Computed values

Within r2SCAN+SOC, BiMgTaO5 [Pbca] is found to have a r2SCAN gap with the coupling of 3.22 eV.
Sr5Ag2F12 [C2/m] was studied in r2SCAN+SOC, where its r2SCAN gap with the coupling equals 3.11 eV.
Within r2SCAN+SOC, LaCuPCl [R-3m] is found to have a r2SCAN gap with the coupling of 0.95 eV.
YSiO2N [Cmcm] was studied in r2SCAN+SOC, where its r2SCAN gap with the coupling equals 4.60 eV.
FrNbS4 [C2/c] was studied in r2SCAN+SOC, where its r2SCAN gap with the coupling equals 1.17 eV.
Within r2SCAN+SOC, ZnGa3ON3 [P1] is found to have a r2SCAN gap with the coupling of 0.57 eV.
LaYH2Cl4 [P-6m2] was studied in r2SCAN+SOC, where its r2SCAN gap with the coupling equals 4.37 eV.
PbGaNbO5 [C2/c] was studied in r2SCAN+SOC, where its r2SCAN gap with the coupling equals 2.63 eV.
Ca4Bi6O13 [Amm2] was studied in r2SCAN+SOC, where its r2SCAN gap with the coupling equals 2.15 eV. As measured, it has a band gap of 2.82 eV (powder, diffuse reflectance).
Within r2SCAN+SOC, Na2USiO6 [I41/acd] is found to have a r2SCAN gap with the coupling of 2.05 eV.
Within r2SCAN+SOC, CsNa2LiH4 [Cmcm] is found to have a r2SCAN gap with the coupling of 3.62 eV.
Within r2SCAN+SOC, C8H11Cl2N3O4 [P-1] is found to have a r2SCAN gap with the coupling of 3.89 eV.
Within r2SCAN+SOC, CaGaSbO5 [C2/c] is found to have a r2SCAN gap with the coupling of 3.25 eV.
Within r2SCAN+SOC, BaAgAuF6 [C2] is found to have a r2SCAN gap with the coupling of 0.74 eV.
Within r2SCAN+SOC, LaF3 [P63cm] is found to have a r2SCAN gap with the coupling of 6.95 eV. Experiment gives LaF3 (P-3c1) a band gap of 10.0 eV (approximate).
Within r2SCAN+SOC, ThOs4As12 [Im-3] is found to have a r2SCAN gap with the coupling of 0.53 eV.
Within r2SCAN+SOC, K2MgSnPo4 [I-42m] is found to have a r2SCAN gap with the coupling of 0.39 eV.
Within r2SCAN+SOC, CsRbUO4 [I4mm] is found to have a r2SCAN gap with the coupling of 1.57 eV.
Within r2SCAN+SOC, C5H3CuIN3S [P21/c] is found to have a r2SCAN gap with the coupling of 1.33 eV.
Within r2SCAN+SOC, Cs2RbKBr4 [P2/m] is found to have a r2SCAN gap with the coupling of 4.81 eV.
Cs2RbKI4 [P2/m] was studied in r2SCAN+SOC, where its r2SCAN gap with the coupling equals 4.22 eV.
Li4(OH)3Br [P21/m] was studied in r2SCAN+SOC, where its r2SCAN gap with the coupling equals 5.19 eV.
Within r2SCAN+SOC, RbSr4(BO3)3 [Ama2] is found to have a r2SCAN gap with the coupling of 5.09 eV.
Cs5RbH6 [C2/m] was studied in r2SCAN+SOC, where its r2SCAN gap with the coupling equals 2.69 eV.